* La2CuZnSi2 in Amm2: HSE volume per atom 22.1 A^3/atom
* Sn4SeS3 in Cm: GGA-PBEsol volume per atom 29.4 A^3/atom
* MgHfPtZn in F-43m: MACE-MPA-0 (machine-learned potential) volume per atom 17.3 A^3/atom
* Be3Cd2Zn2Te7 in R3m: PET-OMAD-S (machine-learned potential) volume per atom 27.1 A^3/atom
* Pt2CuAl in P4mm: PET-MAD-S 1.6 (machine-learned potential) volume per atom 14.4 A^3/atom
* ZrTi2C in C2/m: MS-PBEl volume per atom 16.0 A^3/atom
* CsK3Ag2As2 in Pm: r²SCAN volume per atom 31.7 A^3/atom
* antifluorite Mg2Si: WC volume per atom 21.3 A^3/atom; vs expt.: volume 21.34 Å³/atom (diffraction)